Simulation summary

- trigonal Al₂Ga₂AsSb₃ (P3m1), +1% isotropic strain within the (112̄0) plane: DFT-r2SCAN cell volume per atom 28.1 A^3/atom
- tetragonal IrHf (P4/mmm): DFT-PBEsol cell volume per atom 16.9 A^3/atom
- trigonal Hg₃Pb₃S₄Se₂ (P3m1): DFT-HSE06 cell volume per atom 31.8 A^3/atom
- orthorhombic Zn₂Mg₂STe₃ (Pmm2): TPSS cell volume per atom 28.8 A^3/atom
- trigonal Cd₃MgS₃Se (P3m1), 3 GPa: PET-MAD-S 1.6 (machine-learned potential) cell volume per atom 24.3 A^3/atom
- tetragonal Pd₂Ti (I4/mmm), +1% [100] uniaxial strain: vdW-DF2 cell volume per atom 16.8 A^3/atom
- hexagonal Ti₃Zr₃Ge₂Si (P6̄2m): OFR2 cell volume per atom 17.7 A^3/atom
- rhombohedral Ir₃Nb (R3̄m): DFT-PBEsol cell volume per atom 14.6 A^3/atom; vs experimental value: Ir3Nb (Pm-3m): volume = 14.72 Å³/atom (diffraction)
- cubic Na₂RbAs (Fm3̄m): AM05 cell volume per atom 26.8 A^3/atom
- tetragonal ScCuCl₄ (I4̄): PBEsol+D3(BJ)-ATM cell volume per atom 23.5 A^3/atom
- trigonal Ga₃InP₄ (P3m1), -2.4% isotropic strain within the (101̄0) plane: DFT (LDA) cell volume per atom 20.5 A^3/atom
- AgAlS2 (P3m1), -1.6% biaxial strain in the (11-20) plane: WC cell volume per atom 17.8 A^3/atom; vs experimental value: unstrained AgAlS2 (P3m1): volume = 18.14 Å³/atom (diffraction)
- gamma-MoC (P-6m2), -1% biaxial strain in the (0001) plane: DFT-r2SCAN cell volume per atom 10.2 A^3/atom
- Li2YO6I (R-3), at 12 GPa: DFT-PBEsol cell volume per atom 10.5 A^3/atom
- In4GaP2Sb3 (R3m), -1% biaxial strain in the (0001) plane: DFT (LDA) cell volume per atom 28.5 A^3/atom
- monoclinic FeC₂N₂SeS (Cm): rVV10 (remark: not the ground state) cell volume per atom 17.5 A^3/atom
- hexagonal In₂Ag (P6₃/mmc): vdW-DF3-opt2 cell volume per atom 22.7 A^3/atom; vs experimental value: In2Ag (I4/mcm): volume = 22.17 Å³/atom (diffraction)
- orthorhombic SbAlNP (P222₁): DFT-PBEsol cell volume per atom 18.2 A^3/atom
- rhombohedral Sn₂Os₃Nb₂ (R3m): MACE-MPA-0 (machine-learned potential) cell volume per atom 17.8 A^3/atom
- Ti2V2Ir (I4/mmm): LAK cell volume per atom 15.0 A^3/atom
- SrLa2O4 (C2/m): r2SCAN+D3(BJ) (remark: doubtful: two programs disagree under rVV10) cell volume per atom 17.7 A^3/atom
- tetragonal In₂ZnHfLi₂ (I4mm): DFT-HSE06 cell volume per atom 18.2 A^3/atom
- BiAsSe3 (R3m), at 3 GPa: rVV10 cell volume per atom 25.4 A^3/atom
- CaAg (Cmcm): r2SCAN-L cell volume per atom 26.9 A^3/atom; vs experimental value: volume = 27.22 Å³/atom (diffraction)